Simulation summary

compound; space group; functional; atomic volume [Å³/atom]; experiment
Mg; Im-3m; r²SCAN; 22.4; Mg (P63/mmc): volume = 23.24 Å³/atom (diffraction)